antifluorite K2PtCl6 (space group Fm-3m), Sr substituting for K, 1 in 8 by PBEsol -> cell length a 9.625 Å, average bond length at the dopant site (12 nearest neighbors) 3.276 Å, per-atom volume change ΔV/V_0 -2.635 %
löllingite (iron diarsenide) by r²SCAN -> cell length a 5.250 Å, length of lattice vector b 5.966 Å, length of lattice vector c 2.873 Å, crystallographic density D_x 7.592 g cm⁻³, average nearest-neighbor distance 2.360 Å, minimum atomic pair distance r_min 2.360 Å; vs experimental value: a = 5.291, b = 5.987, c = 2.88 Å (powder XRD, on the paper's own axes), density 7.4 g/cm³ (loellingite)
CoNi3Si4 (space group R3), Pt substituting for Co, 1 in 4 by PBEsol -> cell length a 6.337 Å, length of lattice vector c 7.723 Å, average bond length at the dopant site (7 nearest neighbors) 2.497 Å, per-atom volume change ΔV/V_0 2.363 %
thortveitite (Sc2Si2O7) (space group C2/m), Sb substituting for Si, 1 in 6 by PBE -> cell length a 6.547 Å, length of lattice vector b 8.754 Å, length of lattice vector c 4.803 Å, average bond length at the dopant site (4 nearest neighbors) 1.979 Å, per-atom volume change ΔV/V_0 3.007 %